* Sr$_2$ScF$_7$ in P2$_1$/c: DFT (r2SCAN) rms displacement along one axis at 298 K (Sr) 0.086 Å, rms displacement along one axis at 298 K (Sc) 0.076 Å, rms displacement along one axis at 298 K (F) 0.109 Å
* BeSnAsP in I2$_1$2$_1$2$_1$, at T = 600 K: DFT (r2SCAN) cubic forces at classical thermal displacements percent of harmonic 22, four phonon percent of heat carrying phonons scattering 12, tunnelling percent of conductivity 1
* GaF2 in C2/c: DFT (r2SCAN) electron Frohlich coupling 4.63, electron polaron binding 165 meV, electron polaron mass 1.9 m_e, hole Frohlich coupling 8.47, mean longitudinal polar phonon 33 meV
* Sr$_2$(PO$_4$)I in P2$_1$/c: DFT (r2SCAN) electronic permittivity 2.97, ionic permittivity 4.99, refractive index 1.72, birefringence 0.038, reflectance below the gap 0.070, electronic polarisability 15.1 Å³ per formula unit
* SiAs$_4$Se$_8$ in F-43m: r2SCAN and r2SCAN+rVV10 (remark: signs depend on the cell's orientation) ions' part of the Pockels coefficient (r41) 1.05 pm/V
* SnTe in Pnma: r2SCAN+rVV10 rms displacement along one axis at 298 K (Sn) 0.146 Å, rms displacement along one axis at 298 K (Te) 0.130 Å
* Cu$_2$(PO$_4$)F in C2/c: DFT (r2SCAN) isochoric specific heat at 298 K 0.591 J/(g K)
* In$_3$PS$_3$ in Pmn2$_1$: r2SCAN+rVV10 vibrational free energy (50 K) 35 meV/atom, vibrational free energy (100 K) 30 meV/atom, vibrational free energy (200 K) 10 meV/atom, vibrational free energy (298 K) -20 meV/atom, vibrational free energy (600 K) -154 meV/atom, vibrational free energy (1000 K) -392 meV/atom
* La$_3$Ta$_2$N$_6$ in I4/mmm, tantalum 4f7/2 core state: hybrid DFT (HSE06) binding energy from the Fermi level 23.85 eV
* thortveitite-type magnesium diphosphate: DFT (r2SCAN) energy above hull 0.0 meV/atom, cohesive energy 5.50 eV/atom, density 3.15 g/cm³ [expt.: Mg2P2O7 (monoclinic, P21/c): density = 3.058 g/cm³]
* strontium thioaluminate in Fddd, hole carriers: HSE06 + spin-orbit coupling Seebeck coefficient at 300 K (doping 1e+18 per cm³) 609 μV/K, Seebeck coefficient at 300 K (doping 1e+19 per cm³) 411 μV/K, Seebeck coefficient at 300 K (doping 1e+20 per cm³) 223 μV/K, Seebeck coefficient at 300 K (doping 1e+21 per cm³) 63 μV/K
* IrAsS$_4$ in C2/m: r2SCAN + spin-orbit coupling (remark: The undoped crystal's own electrons and holes change the coefficient by 10 μV/K or more up to 10¹⁹ per cm³ at 600 K and up to 10²⁰ at 900 K, and the second set's often at heavier doping and lower temperature too. Those values, of which some even have their sign reversed, hang on the gap, and on giving electrons and holes the same relaxation time. r2SCAN usually makes a gap too narrow. HSE06 gives these bands a gap of 0.91 eV) undoped conductivity over relaxation time (300 K) 0.0030 ×10¹⁸ per Ω m s, undoped conductivity over relaxation time (600 K) 0.29 ×10¹⁸ per Ω m s, undoped conductivity over relaxation time (900 K) 1.6 ×10¹⁸ per Ω m s
* titanium oxybromide in Pmmn, at T = 300 K: r2SCAN+U+rVV10 lattice thermal conductivity within one 100 nm grain (a) 7.7 W/(m K), lattice thermal conductivity within one 100 nm grain (b) 11 W/(m K), lattice thermal conductivity within one 100 nm grain (c) 0.62 W/(m K)
* Gd$_2$Hf$_2$O$_5$S$_2$ in I4/mmm: DFT (r2SCAN) formation energy -3.38 eV per atom
* K$_2$AuBi in Cmcm, conduction-band electrons: HSE06 + spin-orbit coupling highest power factor over relaxation time (300 K) 7.4 ×10¹⁰ W/(m K² s), highest power factor over relaxation time (600 K) 23 ×10¹⁰ W/(m K² s), highest power factor over relaxation time (900 K) 44 ×10¹⁰ W/(m K² s)
* TlZnAsO4 in P21: DFT (r2SCAN) powder d 1.30 pm/V, largest d with pump and harmonic polarised alike 2.83 pm/V, Miller ratio 0.079 pm/V
* Sr2ScSbO6 in P21/c: DFT (r2SCAN) highest phonon frequency 779 cm-1, mean phonon frequency 326 cm-1, Debye temperature of the mean phonon frequency 626 K, widest phonon gap 89 cm-1, zero point energy 60.6 meV/atom, isochoric specific heat at 298 K 0.452 J/(g K)
* La2HfN2Se2 in I4/mmm, holes: r2SCAN + spin-orbit coupling (remark: The undoped crystal's own electrons and holes change the coefficient by 10 μV/K or more up to 10¹⁸ per cm³ at 900 K, and the second set's often at heavier doping and lower temperature too. Those values hang on the gap, and on giving electrons and holes the same relaxation time. r2SCAN usually makes a gap too narrow. HSE06 gives these bands a gap of 1.59 eV) Seebeck coefficient at 600 K (doping 1e+18 per cm³) 504 μV/K, Seebeck coefficient at 600 K (doping 1e+19 per cm³) 311 μV/K, Seebeck coefficient at 600 K (doping 1e+20 per cm³) 146 μV/K, Seebeck coefficient at 600 K (doping 1e+21 per cm³) 53 μV/K
* langasite-type La$_3$Ga$_5$ZrO$_{14}$: DFT (r2SCAN) electron Frohlich coupling 2.95, electron polaron binding 136 meV, electron polaron mass 0.87 m_e, mean longitudinal polar phonon 44 meV
* ZnGe(PO$_4$)$_2$ in C2/m, at T = 300 K: DFT (r2SCAN) frequency below which heat is carried in 100 nm grains (50%) 150 cm-1, frequency below which heat is carried in 100 nm grains (90%) 353 cm-1
* BaSr2TiO5 in Immm: hybrid DFT (HSE06) electronic permittivity 4.01, refractive index 2.00, birefringence 0.055, reflectance below the gap 0.112, electronic polarisability 16.3 Å³ per formula unit
* Ag$_2$GeTeO$_6$ in R3: DFT (r2SCAN) (remark: signs depend on the cell's orientation) ions' part of the Pockels coefficient (r33) -0.44 pm/V, ions' part of the Pockels coefficient (r22) 0.21 pm/V, ions' part of the Pockels coefficient (r41) -0.34 pm/V, ions' part of the Pockels coefficient (r51) 0.04 pm/V, ions' part of the Pockels coefficient (r11) -0.23 pm/V, ions' part of the Pockels coefficient (r13) -0.49 pm/V
* Zr$_3$Cu$_4$Si$_4$ in Immm: DFT (r2SCAN) electron phonon coupling lambda 0.46, three lowest branches share of lambda 35 %, superconducting temperature 0.70 K, superconducting temperature anisotropic 0.77 K, superconducting temperature by McMillan's formula 0.86 K, superconducting temperature by Allen and Dynes formula 0.87 K
* La2Ni2In in P4/mbm: DFT (r2SCAN) electron phonon coupling lambda 0.71, three lowest branches share of lambda 22 %, superconducting temperature 2.6 K, superconducting temperature anisotropic 2.7 K, superconducting temperature by McMillan's formula 2.8 K, superconducting temperature by Allen and Dynes formula 2.9 K [expt.: electron–phonon coupling constant = 0.46 (single crystal, by McMillan's formula, McMillan equation), superconducting temperature = 0.89 K (on a single crystal)]
* Mg2AlSbO6 in R3, electrons: r2SCAN + spin-orbit coupling Seebeck coefficient at 900 K (doping 1e+18 per cm³) -528 μV/K, Seebeck coefficient at 900 K (doping 1e+19 per cm³) -332 μV/K, Seebeck coefficient at 900 K (doping 1e+20 per cm³) -152 μV/K
* BaTiSe3 in P63/mmc, holes: HSE06 + spin-orbit coupling Seebeck coefficient at 600 K (doping 1e+18 per cm³) -33 μV/K, Seebeck coefficient at 600 K (doping 1e+19 per cm³) -25 μV/K, Seebeck coefficient at 600 K (doping 1e+20 per cm³) 47 μV/K, Seebeck coefficient at 600 K (doping 1e+21 per cm³) 104 μV/K
* UNa2F8 in I4/mmm, electrons as charge carriers: r2SCAN + spin-orbit coupling (remark: The electrons are so heavy that they may hop rather than move in bands, which the calculation assumes) Seebeck coefficient at 600 K (doping 1e+18 per cm³) -879 μV/K, Seebeck coefficient at 600 K (doping 1e+19 per cm³) -680 μV/K, Seebeck coefficient at 600 K (doping 1e+20 per cm³) -482 μV/K, Seebeck coefficient at 600 K (doping 1e+21 per cm³) -281 μV/K
* ZnSbF$_5$ in P2$_1$/c: DFT (r2SCAN) electron Frohlich coupling 4.18, electron polaron binding 222 meV, electron polaron mass 2.3 m_e, hole Frohlich coupling 8.38, mean longitudinal polar phonon 50 meV
* sodium ozonide in Imm2: DFT (r2SCAN) energy above hull 31 meV/atom, cohesive energy 3.02 eV/atom, density 2.28 g/cm³
* LuCrO$_4$ in I4$_1$22: r2SCAN+U and HSE06 elastic constant (C11) 245 GPa, elastic constant (C12) 76.7 GPa, elastic constant (C13) 98.2 GPa, elastic constant (C33) 327 GPa, elastic constant (C44) 54.7 GPa, elastic constant (C66) 22.3 GPa
* Ag$_2$MgGeS$_4$ in Pmn2$_1$, at T = 300 K: DFT (r2SCAN) median free path (heat carriers) 30 nm, median speed (heat carriers) 1.8 km/s, median lifetime (heat carriers) 14 ps
* Zn$_3$CoFe$_8$O$_{16}$ in P-4m2, at T = 300 K: r2SCAN+U lattice thermal conductivity 20 W/(m K), isotopically pure lattice thermal conductivity 20 W/(m K), lattice thermal conductivity in 100 nm grains 8.0 W/(m K), lattice thermal diffusivity 6.6 mm²/s, isochoric heat capacity 2.99 MJ/(m³ K), heat capacity weighted anharmonic linewidth percent of frequency 1.9